{"formula": "Zr2Ti4GeAs2", "sg": "Amm2", "case": "at 1.5 GPa", "xc": "LAK", "density of states within about 0.2 eV of the Fermi level [states/eV per atom]": 0.400}
{"formula": "C10H12N2", "sg": "P-1, triclinic", "xc": "HSE06+D3(BJ)", "calculated band gap [eV]": 3.83}
{"formula": "bismuth triselenide", "sg": "P31c, trigonal", "xc": "PBEsol+D3(BJ)", "calculated band gap [eV]": 0.67, "expt.": "Bi2Se3 (tetradymite, R-3m): band gap 0.27 eV (298 K)"}
{"formula": "Sn2Cd3Se3Te2", "sg": "R-3m", "xc": "r²SCAN", "calculated band gap [eV]": 0.00}
{"formula": "Pb2SeTe", "sg": "Pmn21, orthorhombic", "xc": "evGW0@PBEsol", "calculated smallest direct gap [eV]": 0.854, "expt.": "PbSe0.5Te0.5 (alloy, Fm-3m): band gap 0.3 eV (300 K, optical gap)"}
{"formula": "RhNiCu2Al4", "sg": "Immm, orthorhombic", "xc": "SevenNet-l3i5 (machine-learned potential)", "transverse speed of sound in a polycrystal [km/s]": 2.040, "elastic Debye temperature [K]": 292.5}
{"formula": "B11 TiAg", "case": "uniaxial strain ε = -1.6% along [110]", "xc": "r²SCAN", "volume [Å³ per atom]": 17.1, "expt.": "unstrained TiAg (P4/mmm): volume 17.17 Å³/atom (diffraction)"}
{"formula": "Mg3Hg2S3Te2", "sg": "I-4m2", "xc": "PET-MAD-S 1.6 (machine-learned potential)", "lowest optical phonon at the zone centre (negative if imaginary) [cm⁻¹]": 28.89}